Computed values

LaPd2Si2 (I4/mmm) by LAK -> volume per atom 19.0 Å³/atom
WVTaC2 (R3m) by PET-OMAD-S (machine-learned potential) -> volume per atom 11.3 Å³/atom
Li8Eu2Nd5Ge10 (Cmmm) by PBE+U -> heat of formation -0.64 eV/atom
ordered Sn0.5Si0.5C (P3m1), (0001)-plane biaxial strain: +1.2% by GGA-PBE -> strain perpendicular to the (0001) plane -0.335 %
Nb3WC2N2 (Pm) by LAK -> electronic density of states near the Fermi level (within about 0.2 eV) 0.365 states/eV per atom
WNb2RuC4 (Pmm2) by revPBE (remark: doubtful: it includes the strain energy of another functional's geometry) -> heat of formation -0.08 eV/atom
forsterite (Mg2SiO4) (Pnma), under uniaxial strain of -3% in the [100] direction by rigid-ion Morse (force field) -> volume per atom 10.4 Å³/atom; vs experiment: unstrained Mg2SiO4 (Pnma): volume 10.34 Å³/atom (diffraction)
PX-phase TiPbO3 by PET-MAD-S 1.6 (machine-learned potential) -> volume per atom 14.7 Å³/atom; vs experiment: volume 14.65 Å³/atom (293 K, diffraction)